We ran DFT-LDA on the Co-Fe-Al compound Co2FeAl [Fm-3m, #225] and found that its DOS near EF (about ±0.4 eV) is 0.688 states/eV per atom, its spin polarization P close to the Fermi level is -35.24 % and its maximum local spin moment is 2.603 μ_B. When CoFe0.5Al0.5 (Pm-3m) is measured, the ordered moment is 2.68 μB (film, 10 nm, for Fe, 300 K, XMCD sum rules). We ran HISS on BaPtGa [P213] and found that its DOS near EF (about ±0.4 eV) is 0.505 states/eV per atom. We ran GGA-PBEsol on the point defect V_Hg[0] (site 1 of 3) in ordered Cd0.25Hg0.75Te [R3m, #160] (32-atom cell, from the pure elements) (remark: doubtful) and found that its energy of formation is 1.55 eV. We ran GGA-PBEsol on ordered PbSnS1.5Te0.5 [Pmm2, #25] and found that its volume per atom is 26.8 Å3/atom. When the point defect Na_Ti in rhombohedral TiBaO3 (1 in 7) is calculated with HSE06 hybrid DFT, the calculated widest band gap in the vicinity of the Fermi level is 3.268 eV, the calculated electronic gap between occupied and empty levels is 0.488 eV, the total spin magnetic moment of the cell is 3 μ_B and the maximum local spin moment is 0.436 μ_B. Experimentally, TiBaO3 (P4mm) has a band gap of 3.3 eV (n-type). When a (110)-oriented surface of Ta-Mo-Ni compound Ta5Mo4Ni [P4/mmm, #123] (6.8 Å film) is calculated with HSE06 hybrid DFT (remark: doubtful: it includes the strain energy of another functional's geometry), the surface energy σ is 2.94 J/m2. We ran SevenNet-l3i5 (machine-learned potential) on Ca2SiO4 [C2/c, #15] and found that its formation enthalpy is -3.02 eV per atom. Experimentally, Ca2SiO4 (phase not stated) has a formation enthalpy of -538 kcal/mol (298 K). We ran AM05 on Sc substituting for Al in γ-TiAl [P4/mmm] (1 in 16) and found that its DOS near EF (about ±0.4 eV) is 0.965 states/eV per atom. When Cr substituting for Fe (next to 4 Co, 4 Fe, 2 Ni and 2 Pt) in Fe4CoPtNi2 [Pmm2] (1 in 16) is calculated with r2SCAN meta-GGA (remark: doubtful: the cells may differ in a second way, such as a distortion that only some of them made, so their differences needn't come from the stated change), the substitution energy E_sub is 0.33 eV. When the point defect Li_Mo in α-MoO3 (12.5% Li) is calculated with r²SCAN+rVV10, the total spin magnetic moment of the cell is 1 μ_B and the maximum local spin moment is 0.656 μ_B. When a two-dimensional crystal of silver hafnium chloride Ag2HfCl6 [P-31m, #162] (3 layers) is calculated with r²SCAN+rVV10, the EA is 4.11 eV. We ran PBEsol+DMFT on LiMnAsO5 [P-1] and found that its highest long-lived on-site d-electron moment in the paramagnetic (PM) phase is 2.916 μ_B and its largest unscreened (instantaneous) d-shell local moment is 3.112 μ_B. We ran GGA-PBEsol on a two-dimensional crystal of tin platinum oxide SnPtO4 and found that its ionization energy is 7.29 eV. When a (010)-oriented surface of palladium nickel germanide PdNi2Ge2 [Pm, #6] (12.9 Å film) is calculated with GGA-PBEsol, the WF is 4.77 eV. We ran r2SCAN meta-GGA on Ge substituting for Si (site 3 of 3) in Mn3Fe8Si5 [Pm-3m] (20% Ge) and found that its DOS near EF (about ±0.4 eV) is 0.548 states/eV per atom, its spin polarization P close to the Fermi level is 89.05 %, its total spin magnetic moment of the cell is 9.006 μ_B and its maximum local spin moment is 3.070 μ_B. When a sheet of Cu2MoCl6 [R3] (2 layers) is calculated with HSE06+D3(BJ) (remark: doubtful), the ionization energy is 6.76 eV. When a neutral S vacancy (site 1 of 2) in Cd5S4Se [R-3m] (30-atom cell) is calculated with r2SCAN meta-GGA, the average displacement of first-nearest-neighbor atoms away from the defect site is 0.073 Å and the largest displacement magnitude among host-lattice atoms is 0.074 Å. We ran DFT-LDA on Cu3P2O8 [R3] (remark: not the ground state) and found that its maximum local spin moment is 0.000 μ_B. Experiment gives Cu3P2O8 (P-1) an ordered moment of 0.68 μB (for Cu). When the (110) surface of Mn4Fe2PtNi3 [P4mm] (4.0 Å film) is calculated with WC, the magnetization M is 2.34 μB/atom. When the Co-Pd-Ni compound CoPd4Ni3 [P3m1, #156] is calculated with r2SCAN meta-GGA, the volume per atom is 13.0 Å3/atom. When Zr substituting for Sc (8-fold site) in Sc5Si3 [P63/mcm] (1 in 30) is calculated with vdW-DF-cx (remark: doubtful: it includes the strain energy of another functional's geometry), the substitution energy E_sub is 0.13 eV. When the (10-10) surface of BaRh2In [R-3m] (6.7 Å film) is calculated with r2SCAN meta-GGA, the mean nearest-neighbour distance is 2.665 Å, the height difference between the highest and lowest nuclei in the film is 5.636 Å and the minimum interatomic distance is 2.521 Å. We ran r2SCAN meta-GGA on MoPd12Sn3 [P4/mmm] and found that its unit-cell parameter a is 3.977 Å and its c is 15.93 Å. When the point defect V_Mg[0] (site 3 of 3) in Mg-Y-Pd compound Mg3YPd4 [P4/mmm, #123] (32-atom cell) is calculated with r2SCAN meta-GGA, the average displacement of first-nearest-neighbor atoms away from the defect site is -0.044 Å and the largest displacement magnitude among host-lattice atoms is 0.053 Å. We ran GGA-PBEsol on the point defect Nb_Pd in Pd (1 in 27) and found that its substitution energy E_sub is -2.94 eV. When a two-dimensional crystal of Sr2TeBr2 [R-3m, #166] (2 layers) is calculated with HSE06+D3, the ionization energy is 6.41 eV. When the rubidium potassium platinum telluride RbKPtTe2 [Imm2, #44] is calculated with r2SCAN meta-GGA (remark: doubtful), the reciprocal of the direction-averaged inverse hole effective mass is 1.605 m₀. When YRhAl4Ge2 [R-3m] is calculated with DFT-LDA, the DOS near EF (about ±0.4 eV) is 0.276 states/eV per atom. When the titanium selenide Ti3Se [Cmcm, #63] is calculated with MACE-MPA-0 (machine-learned potential), the formation enthalpy is -0.62 eV per atom. We ran r²SCAN+rVV10 on the point defect V_Al[0] in Sc-Cu-Al compound Sc2Cu3Al [P6_3/mmc, #194] (36-atom cell, from the pure elements) (remark: doubtful: it includes the strain energy of another functional's geometry) and found that its energy of formation is 2.95 eV. When a (101)-oriented surface of Nb-Ni-Al compound NbNi4Al5 [P4/mmm, #123] (8.4 Å film) is calculated with r²SCAN+rVV10, the surface energy σ is 2.67 J/m2. When the Zr-Cu-Al compound ZrCu4Al [F-43m, #216] is calculated with r2SCAN meta-GGA, the DOS near EF (about ±0.4 eV) is 0.517 states/eV per atom.